## Li2EuGeS4 (I-42m), (100)-plane biaxial strain: +1.5%, cell clamped out of plane
r²SCAN results
calculated band gap: 0.17 eV
experimental value: unstrained Li2EuGeS4 (tetragonal, I-42m): band gap = 2.54 eV

## Sc2Nb2Fe2SiGe3 (Cm)
r²SCAN results
calculated band gap: 0.00 eV

## MnFe11Ir4 (Pm-3m)
PBEsol+DMFT results
calculated band gap: 0.00 eV

## VCoSi (Pnma), ε_biax = +1% in the (010) plane
r²SCAN results
calculated band gap: 0.00 eV

## NiGaSi2O6 (R3), R3 ordering, 50% unlike pairs
r²SCAN results
calculated band gap: 0.33 eV

## Zn2Sn2BiAsSb2 (P1), +1.2% uniaxial strain along [001]
r²SCAN results
remark: doubtful: so small a gap may close between the k-points
calculated band gap: 0.04 eV

## KCdCrBr6 (P312)
HSE results
calculated band gap: 3.19 eV

## In3Al2P3As2 (R3m), -3.6% biaxial strain in the (0001) plane, other dimensions held
HSE results
calculated band gap: 1.38 eV

## BiTeSe3 (P21/m), at a pressure of 6 GPa
HSE results
calculated band gap: 0.00 eV

## RhCu7 (Fm-3m), +1% biaxial strain in the (001) plane
HSE results
calculated band gap: 0.00 eV

## ThNF (R-3m)
r²SCAN results
calculated band gap: 2.58 eV
experimental value: band gap = 3.0 eV (approximate experimental value)

## CoCu2Ti4 (R-3m)
HSE results
calculated band gap: 0.00 eV

## RbKZnSe (F-43m), in the unit cell of RbKZnTe
HSE results
calculated band gap: 2.26 eV

## WSSe (P3m1)
rev-vdW-DF2 results
calculated band gap: 0.53 eV
experimental value: WSSe (P3m1): optical gap = 1.89 eV (film, 1 layer, 4 K, reflectance contrast and photoluminescence)

## GeSn4S7Se3 (P3m1)
GW (G0W0 from HSE06) results
calculated band gap: 1.08 eV

## ScGaNb2O8 (P-1), ε_biax = +3% in the (010) plane
HSE results
calculated band gap: 4.50 eV

## Mg2LaTaO6 (R3)
HSE results
calculated band gap: 5.91 eV

## ErPdAs (F-43m)
HSE results
remark: doubtful
calculated band gap: 0.44 eV

## Ti4S5Se2Te (P3m1)
HSE06+D3(BJ) results
calculated band gap: 0.00 eV

## C2I4O2Pt2 (C2/c), ε_biax = +0.8% in the (010) plane
sX-LDA results
calculated band gap: 2.09 eV

## K2UO4 (Cmmm)
r²SCAN+D3(BJ) results
calculated band gap: 2.28 eV

## RuAgF6 (P-31c), at 10 GPa
PBEsol+DMFT results
calculated band gap: 1.51 eV

## Ni2B (I4/mcm), under uniaxial strain of -0.5% in the [001] direction
HSE results
calculated band gap: 0.00 eV
experimental value: unstrained Ni2B (I4/mcm): band gap = 0 eV (metallic, no gap)

## Al6NPAs4 (Pm)
HSE03 results
calculated band gap: 0.39 eV